- MgZnSi2O6 (C2/c): r²SCAN mean atomic volume 10.9 Å3/atom
- zinc blende gallium(III) nitride, under biaxial strain of -1.2% in the (001) plane: LDA mean atomic volume 11.0 Å3/atom [measured: unstrained GaN (P63mc): volume = 11.52 Å³/atom (diffraction)]
- BaAl4 (I4/mmm): PET-OMat-S (machine-learned potential) mean atomic volume 23.8 Å3/atom
- Hf3Co3GeSi2 (P-62m): SevenNet-0 (machine-learned potential) mean atomic volume 14.8 Å3/atom
- sodium disulfide (Pm-3m): PBE mean atomic volume 19.7 Å3/atom [measured: NaS (R-3m): volume = 26.23 Å³/atom (diffraction)]
- K2TaNbO6 (P4mm), under biaxial strain of -0.8% in the (001) plane: PBE mean atomic volume 13.2 Å3/atom
- cubic perovskite FeBiO3: PET-OMat-S (machine-learned potential) mean atomic volume 12.2 Å3/atom [measured: FeBiO3 (R3c): volume = 12.40 Å³/atom (10 K, diffraction)]
- Li2Cr2Al2O7 (P-31c): PBE+U mean atomic volume 13.6 Å3/atom
- ScIn2GaO6 (R3): PBE mean atomic volume 12.1 Å3/atom
- PdSn (Pnma): PET-OMat-S (machine-learned potential) mean atomic volume 19.9 Å3/atom [measured: volume = 18.74 Å³/atom (diffraction)]
- cesium monosilicide (I41/acd), under biaxial strain of +1.5% in the (100) plane: PBEsol mean atomic volume 36.3 Å3/atom [measured: unstrained CsSi (P-43n): volume = 38.53 Å³/atom (293 K, diffraction)]
- zirconium silicon sulfide (P4/nmm), under biaxial strain of +1.2% in the (001) plane: PBE mean atomic volume 17.4 Å3/atom [measured: unstrained ZrSiS (P4/nmm): volume = 16.95 Å³/atom (diffraction)]
- In4Se3S (P3m1), P3m1 order with 0% unlike pairs: PBE+D3(BJ) mean atomic volume 28.2 Å3/atom
- Ga2AlAs3 (I-4m2): revPBE mean atomic volume 24.7 Å3/atom
- InAl2N3 (P3m1), under biaxial strain of -3% in the (0001) plane: LDA mean atomic volume 11.3 Å3/atom
- Sr2ZrSnO6 (I4/m), under biaxial strain of -2.4% in the (100) plane: rigid-ion Morse (force field) mean atomic volume 13.4 Å3/atom
- Ca3MnReSe7 (I4mm): PBEsol mean atomic volume 24.1 Å3/atom
- Sc2O2S (P63/mmc), +1.5% uniaxial strain along [1-100]: PBEsol mean atomic volume 13.4 Å3/atom [measured: unstrained Sc2O2S (P63/mmc): volume = 13.43 Å³/atom (diffraction)]
- AlB2-type hafnium diboride: optB88-vdW mean atomic volume 9.9 Å3/atom [measured: volume = 9.90 Å³/atom (diffraction)]
- TiTa2NbO8 (Immm), under uniaxial strain of +1% in the [100] direction: PBEsol mean atomic volume 11.4 Å3/atom
- TiVO4 (I-4m2): PBE mean atomic volume 11.4 Å3/atom
- WPI (P-6m2): optB88-vdW mean atomic volume 21.7 Å3/atom
- PdPt2 (P-3m1): EAM (force field) mean atomic volume 14.9 Å3/atom
- CrPbO4 (Cmmm): MACE-MPA-0 (machine-learned potential) mean atomic volume 12.2 Å3/atom [measured: CrPbO4 (P21/c): volume = 14.62 Å³/atom (diffraction)]
- InScNP (P3m1), +0.75% biaxial strain in the (0001) plane: PBE mean atomic volume 20.0 Å3/atom
- TiMo (Pm-3m): PBEsol mean atomic volume 15.3 Å3/atom
- Mg6O5S (P2/m), under uniaxial strain of -2.25% in the [010] direction: MACE-MPA-0 (machine-learned potential) mean atomic volume 11.1 Å3/atom
- Cs2CaSnBr6 (P4/mmm), pressure: 1 GPa: rev-vdW-DF2 mean atomic volume 37.2 Å3/atom
- Al2Cu (P-3m1), under uniaxial strain of +1.5% in the [1-100] direction: r²SCAN mean atomic volume 14.4 Å3/atom [measured: unstrained Al2Cu (I4/mcm): volume = 14.96 Å³/atom (diffraction)]
- InGa6AlN8 (P-42m): GFN1-xTB (tight binding) mean atomic volume 13.3 Å3/atom
- W3Ta5 (P2/m): r²SCAN mean atomic volume 17.2 Å3/atom
- SnGeSi4 (P3m1): GFN1-xTB (tight binding) mean atomic volume 23.9 Å3/atom